Computed values

Calculations on AlBN2 [No. 160] (+1.6% [0001] uniaxial strain, lateral dimensions fixed) with r2SCAN yield an energy relative to the unstrained cell of 4.298 meV/atom and a uniaxial stress, positive in tension of 10.85 GPa. With r2SCAN+SOC, we obtain for Hf2ZrC3 [No. 139] a density of states within about 0.2 eV of the Fermi level of 0.120 states/eV per atom. Calculations on MgCd4S2Se3 [R3m] with PBEsol yield a bulk modulus of 54 GPa. Calculations on In2AlP2As [P-3m1] with PBEsol+D3 (remark: doubtful: it includes the strain energy of another functional's geometry) yield an energy of formation of -0.15 eV/atom. With r2SCAN+rVV10, we obtain for Ta4CuNi2 [No. 65] a density of states within about 0.2 eV of the Fermi level of 0.892 states/eV per atom. Calculations on Ti2N [No. 166] with TPSS yield a volume of 12.4 Å³/atom. In experiments on Ti2N (I41/amd), the volume is 12.58 Å³/atom (diffraction). Calculations on HfRh2Zn [Fm-3m] with rVV10 yield a volume of 15.8 Å³/atom. Calculations on ordered Zr3Mo0.5W1.5 [No. 38] with PBEsol (remark: without LO-TO splitting) yield a top optical phonon of 212 cm-1. With GW (G₀W₀@r2SCAN), we obtain for GaAl4Sb3As2 [No. 160] a computed band gap of 0.91 eV. With HSE06, we obtain for HfZr3O [Pm-3m] a density of states within about 0.2 eV of the Fermi level of 0.578 states/eV per atom. Calculations on LaCN2I [No. 11] with PET-OMat-S (machine-learned potential) yield an energy of formation of -1.06 eV/atom. With r2SCAN, we obtain for Ba2AlTaO6 [No. 225] (+1.5% [001] uniaxial strain, lateral dimensions fixed) an energy relative to the unstrained cell of 1.977 meV/atom and a uniaxial stress, positive in tension of 3.699 GPa. Calculations on AlS [No. 194] (at 1.5 GPa) with PET-OMAD-S+D3(BJ) (machine-learned potential) yield a volume of 19.6 Å³/atom. Calculations on Y2NbVO8 [No. 82] with PET-OMat-S (machine-learned potential) yield a bulk modulus of 134 GPa. Calculations on PtCuPS2 [Cmc21] with HISS yield a volume of 16.4 Å³/atom. Calculations on KLi2P [No. 225] with HSE06 yield a volume of 18.2 Å³/atom. With PBEsol, we obtain for Co2AlGe [No. 123] (keeping the Co2AlSi lattice) a net moment of 0.28 μB/atom. Calculations on L12 VPd3 ((111) plane strained biaxially by +0.8%) with MEAM (force field) (remark: not the ground state) yield a volume of 14.6 Å³/atom. In experiments on unstrained VPd3 (I4/mmm), the volume is 14.34 Å³/atom (diffraction). Calculations on AuCuCoSn [P3m1] with PET-OMat-S (machine-learned potential) yield a volume of 17.5 Å³/atom. Calculations on GeTe2 [No. 164] with HSE06 yield a volume of 27.0 Å³/atom. Calculations on CuScSe2 [No. 156] with PBEsol (remark: doubtful: it relaxed to a cell whose proportions differ from the given one's by over 8%; without LO-TO splitting) yield a top optical phonon of 302 cm-1. With r2SCAN, we obtain for Ag3PS4 [Pmn21] a computed smallest direct gap of 1.525 eV. Experiment gives Ag3PS4 (Pmn21) a band gap of 2.43 eV (powder, diffuse reflectance). Calculations on CoCN2 [No. 194] with optB86b-vdW yield a volume of 8.8 Å³/atom. Calculations on TiAlGe [No. 189] (keeping the ScAlGe lattice) with PBEsol yield a net moment of 0.06 μB/atom. With HSE06, we obtain for Rb2AsI5 [No. 107] a computed band gap of 2.69 eV. With PBEsol+DMFT, we obtain for Hf2TaMoS4Se4 [No. 12] (remark: not the ground state) a largest lasting moment of a d shell in the paramagnet of 2.164 μB and a largest instantaneous moment of a d shell of 2.611 μB. With HSE06, we obtain for Mg6In2C [No. 123] an energy of formation of 0.00 eV/atom. With r2SCAN, we obtain for KInSTe [Cc] a computed band gap of 2.07 eV. Calculations on HfMoS3Te [No. 156] (at 3 GPa) with rVV10 yield a density of states within about 0.2 eV of the Fermi level of 0.669 states/eV per atom. Calculations on Sn2Ge2SSe3 [No. 160] ([11-20] axis strained uniaxially by +0.75%) with PBEsol (remark: doubtful: it relaxed to a cell whose proportions differ from the given one's by over 8%; without LO-TO splitting) yield a top optical phonon of 217 cm-1. With r2SCAN+D3(BJ), we obtain for V2S5 [P21/m] (remark: without LO-TO splitting) a top optical phonon of 562 cm-1. With PET-OMat-S+D3(BJ) (machine-learned potential), we obtain for Hg2Cd2Se2TeS [No. 1] a volume of 29.5 Å³/atom.